compound  symmetry  system  theory  remark  result  measured
Ba3GeTe4  P4/mmm  -  DFT-PBEsol  -  theoretical band gap 0.90 eV  -
AlIn4P4Sb  Imm2  -  DFT-PBEsol  -  shear modulus (Hill average) 30.00 GPa; Young's modulus (Hill average) 77.84 GPa; Poisson's ratio (Hill average) 0.297; Vickers hardness (empirical estimate) 4.531 GPa; longitudinal speed of sound in a polycrystal 4.706 km/s  -
SiO2  P6322  -  DFT-HSE06  -  theoretical smallest direct gap 7.354 eV  SiO2 (P42/mnm): optical gap = 8.75 eV (single crystal, 290 K, optical absorption threshold)
Hg3CdBe3S7  R3m  -  DFT-PBEsol  -  volume 20.1 Å³/atom  -
GaCoCu2Se4  Fmm2  spins up-up-down  DFT-r2SCAN  -  net moment 0.09 μB/atom  -
C13H6Se12  P-1  -  rVV10  -  density 3.490 g/cm³; mean distance to the nearest neighbour 1.497 Å; lattice constant a 6.604 Å; lattice constant b 9.259 Å; lattice constant c 18.47 Å; mean distance from the Se site to its 2 nearest neighbours 1.942 Å  -
CrAgTe2  Cm  -  DFT-PBEsol  not the ground state  theoretical band gap 0.00 eV  -
SnSc6GeS4  C2/m  -  DFT-r2SCAN  -  volume 19.5 Å³/atom  -
ZnRuTi4  P4/mmm  -  DFT-PBEsol  -  volume 15.2 Å³/atom  -
Ba2CoNiSb2  P-6m2  -  DFT-PBEsol  -  transverse speed of sound in a polycrystal 1.892 km/s; elastic Debye temperature 210.2 K  -
In2MgSe4  P-42m  -  PBEsol+D3(BJ)  -  volume 26.4 Å³/atom  -
In2MnS2Se2  C2  spins 120° spiral  DFT-HSE06  -  largest spin moment on one atom 4.422 μB; energy relative to the parallel start -2.963 meV per Mn atom  -